Simulation summary

- TaIrSi (Pnma), (010) surface, 5.7 Å film: DFT-PBE work function φ 4.69 eV
- orthorhombic Ga3Al3P4Sb2 (Pmm2): DFT-PBEsol formation energy from the elements -0.32 eV per atom
- tantalum(IV) selenide, isolated sheet: PW91 (remark: doubtful) DOS within ~0.4 eV of EF 0.650 states/eV per atom
- rhombohedral aluminum indium gallium oxide (AlInGa2O6) (R3): DFT-PBE mean clamped-ion dielectric constant 4.317, direction-averaged n(0) 2.078, refractive index difference ne − no -0.026
- wurtzite AlP (P63mc): DFT-PBEsol average volume per atom 20.5 Å3/atom
- Co2Pd, (110) film, about 7 Å thick ({100} on the underlying cubic axes), with Ir for the outermost Pd: DFT-PBEsol work function φ 5.13 eV
- Y3Sc3FeSbP (Pm): LAK DOS within ~0.4 eV of EF 0.868 states/eV per atom, mixing energy relative to Y3Sc3FeSb2 and Y3Sc3FeP2 in the Amm2 structure 8.655 meV atom⁻¹
- orthorhombic Pd2PtAu2Ag intermetallic (Amm2): EAM (force field) Voigt–Reuss–Hill shear modulus 40.52 GPa, Hill-averaged Young's modulus 112.6 GPa, highest zone-center phonon frequency of the computed cell 171.7 cm⁻¹, mixing energy relative to Pt3Au2Ag and Pd3Au2Ag in the Amm2 structure 18.32 meV atom⁻¹
- cubic lead difluoride (Fm-3m), Si-for-Pb substitution (Si_Pb), 1 of 8 replaced: DFT-PBE substitution energy 1.00 eV
- orthorhombic W2SiGe3 (Amm2): PET-MAD-S 1.6 (machine-learned potential) lowest optical-branch frequency at the BZ center (negative for an imaginary mode) 137.3 cm⁻¹
- orthorhombic B3SbAs2 (Imm2), (010) surface, d_slab = 10.5 Å: HSEsol E_vac − E_VBM 5.19 eV
- alpha-quartz germanium oxide, (0001) surface, d_slab = 7.5 Å: DFT (LDA) electron affinity 5.55 eV
- cubic BaSnO3 (Pm-3m): rigid-ion Morse (force field) average volume per atom 14.0 Å3/atom [expt.: volume = 13.87 Å³/atom (diffraction)]
- monoclinic ruthenium gallium phosphide (Ru2GaP) (P21): PET-MAD-S 1.6+D3(BJ) (machine-learned potential) formation energy from the elements -0.52 eV per atom
- NbSe2, sheet: WC work function φ 5.57 eV
- rhombohedral SnGeSi3 (R3m), Sb-for-Sn substitution (Sb_Sn) (site 2 of 2), 1 of 6 replaced: DFT-r2SCAN (remark: doubtful) DOS within ~0.4 eV of EF 0.143 states/eV per atom
- hexagonal tantalum niobium nitride (TaNb4N5) (P-6m2), Ti-for-Ta substitution (Ti_Ta), 1 of 4 replaced: DFT-r2SCAN DOS within ~0.4 eV of EF 0.198 states/eV per atom
- LiMg2Ag (Fm-3m), (110) surface, 9.4 Å film: WC work function φ 3.90 eV
- α-quartz SiO2 (P3221), (0001) surface, 7.3 Å film: HSE06@PBE calculated energy band gap 5.53 eV [expt.: bulk SiO2 (hexagonal, P3121): band gap = 8.9 eV (direct)]
- TlBiSeTe (R3m): DFT-PBEsol lowest optical-branch frequency at the BZ center (negative for an imaginary mode) 47.43 cm⁻¹
- monoclinic Al4PAs3 (Pm): MACE-MPA-0 (machine-learned potential) average volume per atom 22.8 Å3/atom
- orthorhombic CuBiSCl2 (Cmcm): PBE+D3(BJ) a 4.015 Å, cell parameter along the b axis 12.53 Å, length of lattice vector c 8.451 Å [expt.: a = 3.969, b = 12.786, c = 8.597 Å (diffraction, on the paper's own axes)]
- β-Si3N4 (P63/m), (0001) surface, 5.9 Å film: DFT (LDA) electron affinity 4.21 eV [expt.: Si3N4 (amorphous): electron affinity = 2.1 eV]
- rhombohedral scandium indium nitride (ScInN2) (R-3m): DFT-r2SCAN average volume per atom 12.0 Å3/atom
- tetragonal NiCu3Al4 intermetallic (P4/mmm): DFT-PBEsol a 2.935 Å, length of lattice vector c 11.67 Å
- monoclinic Ge2Si5 (Cm): DFT-PBEsol a 16.95 Å, cell parameter along the b axis 3.900 Å, length of lattice vector c 9.527 Å
- Sc3InN4 (I4/mmm), neutral In vacancy, 32-atom cell, from the pure elements: MACE-MPA-0 (machine-learned potential) formation energy 3.49 eV
- monoclinic KSbS2 (C2/c), (001) surface, d_slab = 5.9 Å: HSE06@PBE E_vac − E_VBM 5.38 eV
- beta-TaNO (P21/c), (001) surface, 7.6 Å film: vdW-DF-cx E_vac − E_VBM 6.84 eV
- K2TaNbO6 (Fm-3m), neutral K vacancy, 40-atom cell, from the pure elements: DFT-PBEsol formation energy 4.40 eV
- hexagonal TaMoS2Se2 (P-6m2), neutral Se antisite on the Mo site (Se_Mo), simulation box of 24 atoms: PBE+D3(BJ) mean outward relaxation of the nearest neighbours around the defect 0.110 Å, displacement d_max of the most displaced host atom 0.176 Å
- Cd6TeSSe4 (Cm): DFT-r2SCAN density 5.430 g/cm^3, average nearest-neighbor distance ⟨dNN⟩ 2.634 Å, a 22.63 Å, cell parameter along the b axis 4.365 Å, length of lattice vector c 7.121 Å, β (conventional cell) 90.01 degrees